DFT results

Within GGA-PBE, Pd2SeTe (P-6m2) is found to have a lowest optical phonon frequency at Γ (imaginary shown as negative) of 75.43 cm-1.

cubic CeLaCu4 (F-43m, cubic) was studied in PET-OMat-S (machine-learned potential), where its atomic volume equals 18 A^3/atom.

Within GGA-PBE, Ruddlesden–Popper Ba3Zr2O7 is found to have a calculated E_gap of 3.2 eV.

Within SevenNet-l3i5 (machine-learned potential), rhombohedral In5ScN6 (R3, rhombohedral) is found to have a K0 of 126 GPa.

CdZnSe2 (P-4m2) was studied in mBJ+SOC, where its calculated E_gap equals 2.0 eV. Experiment gives CdZnSe2 (alloy, F-43m) a band gap of 2.1 eV (experimental value quoted from Adachi's 2009 compilation).

Within MACE-MPA-0 (machine-learned potential), tetragonal Ga2AlP3 (I-4m2, tetragonal) (+1.5% biaxial strain in the (001) plane, other dimensions held) is found to have a ΔE vs. the undeformed cell of 5.458 meV per atom and a mean biaxial stress (tension positive) of 2.724 GPa.

Within PBE+D3(BJ), NiOsCl6 (C2) is found to have a net spin moment of 0.0 μ_B/atom.

Within SCAN, LuCuSn (P63mc) (+1.6% biaxial strain in the (10-10) plane) is found to have a calculated E_gap of 0.0 eV.

rhombohedral Li2Cd2NAs (R3m, rhombohedral) was studied in PET-OMat-S (machine-learned potential), where its atomic volume equals 17 A^3/atom.

trigonal Nb2Mo2SSe7 (P3m1, trigonal) (-1.6% uniaxial strain along [1-100]) was studied in DFT-LDA (remark: doubtful), where its near-Fermi-level density of states (DOS, window half-width ≈ 0.4 eV) equals 0.389 states/eV per atom.

PtPdNi2Ge4 (Pm) (+2% biaxial strain in the (001) plane, other dimensions held) was studied in GGA-PBEsol (remark: doubtful: the average over energy may be far from the value at the Fermi level itself, and can even change the other way), where its near-Fermi-level density of states (DOS, window half-width ≈ 0.2 eV) equals 0.302 states/eV per atom.

triclinic In2PO5 (P-1, triclinic) was studied in GGA-PBE, where its calculated Eg^dir equals 2.503 eV.

Within MACE-MPA-0 (machine-learned potential), wurtzite AlSb (P63mc, hexagonal) (+2.4% biaxial strain in the (0001) plane, other dimensions held) is found to have a ΔE vs. the undeformed cell of 12.47 meV per atom and a mean biaxial stress (tension positive) of 2.613 GPa.

rhombohedral Co4GeSi3 (R3, rhombohedral) (+0.75% shear strain between [0001] and [11-20]) was studied in GGA-PBEsol, where its mean nearest-neighbor separation equals 2.311 Å, its shortest Co–neighbor distance in the first coordination shell equals 2.296 Å and its distance from cobalt to the furthest atom in its first coordination sphere equals 2.769 Å.

Within GGA-PBE, orthorhombic HfTaNb2Si4 (Pmmm, orthorhombic) (at 20 GPa) is found to have a distance from silicon to the furthest atom in its first coordination sphere of 2.923 Å and a ΔV/V0 of -9.990 %.

orthorhombic TiVO4 (Pmc21, orthorhombic) (+2% biaxial strain in the (001) plane) was studied in r²SCAN, where its calculated E_gap equals 0.0 eV.

trigonal Ge2Sb2Te5 (-1.6% biaxial strain in the (0001) plane) was studied in rVV10, where its lowest optical phonon frequency at Γ (imaginary shown as negative) equals -40.74 cm-1.

Within GGA-PBE, trigonal GaAl2PAs2 (P3m1, trigonal) (+2.25% biaxial strain in the (0001) plane) (remark: doubtful) is found to have an εs of 13.

cubic Ni3ZnB (Pm-3m, cubic) was studied in rSCAN (remark: doubtful: it includes the strain energy of another functional's geometry), where its heat of formation equals -0.1 eV/atom.

orthorhombic ZrTa3Si2 (Pmc21, orthorhombic) was studied in optB88-vdW, where its near-Fermi-level density of states (DOS, window half-width ≈ 0.4 eV) equals 0.601 states/eV per atom.

rhombohedral Sr2LaTaO6 (R-3, rhombohedral) was studied in SevenNet-l3i5 (machine-learned potential) (remark: without LO-TO splitting), where its highest phonon wavenumber at q = 0 (without LO–TO splitting) equals 735 cm-1.

monoclinic Ge2Sc2SeTe4 (Cm, monoclinic) was studied in GGA-PBEsol, where its orientationally averaged effective hole mass (harmonic average) equals 0.147 m_0, its Voigt–Reuss–Hill shear modulus equals 28.97 GPa, its Hill-averaged Young's modulus equals 71.28 GPa, its Poisson's ratio from the Hill-averaged bulk and shear moduli equals 0.230 and its longitudinal sound speed in the polycrystalline material equals 3.825 km s⁻¹.

HfSi3O8 (Cmmm) was studied in GGA-PBE, where its orientationally averaged effective hole mass (harmonic average) equals 1.711 m_0.

Within PET-OMAD-S (machine-learned potential), beta-tin Si (I41/amd) (+2.4% uniaxial strain along [110], other dimensions held) is found to have a ΔE vs. the undeformed cell of 5.170 meV per atom and an applied uniaxial stress (σ > 0 for tension) of 4.487 GPa.

Within r²SCAN, Ag3NbS4 (P-43m) is found to have an atomic volume of 28 A^3/atom.

Within PET-MAD-S 1.6 (machine-learned potential), tetragonal Sc5InN6 (P4/mmm, tetragonal) is found to have an atomic volume of 11 A^3/atom.

TlCl (Fm-3m) (+0.75% uniaxial strain along [001]) was studied in GGA-PBE (remark: without LO-TO splitting), where its highest phonon wavenumber at q = 0 (without LO–TO splitting) equals 62 cm-1. In the lab, unstrained TlCl (Pm-3m) shows a zone-centre TO phonon of 63 cm⁻¹ (infrared reflectivity oscillator fit).

orthorhombic Ge3SiO8 (Cmmm, orthorhombic) was studied in HSE, where its calculated Eg^dir equals 4.269 eV.

Within GGA-PBEsol, hexagonal NiCuAl2 (P-6m2, hexagonal) (on the lattice of AgCuAl2) is found to have a near-Fermi-level density of states (DOS, window half-width ≈ 0.2 eV) of 0.441 states/eV per atom.

orthorhombic Ba3HfSn2O9 (Cmmm, orthorhombic) was studied in SevenNet-l3i5 (machine-learned potential), where its K0 equals 146 GPa.

PbMnI4 (R-3m) (+1% biaxial strain in the (0001) plane) was studied in r2SCAN+rVV10, where its largest single-site spin moment (m_max) equals 4.591 Bohr magnetons.

Pt4B3 (C2/c) was studied in PBE+rVV10L, where its near-Fermi-level density of states (DOS, window half-width ≈ 0.4 eV) equals 0.230 states/eV per atom.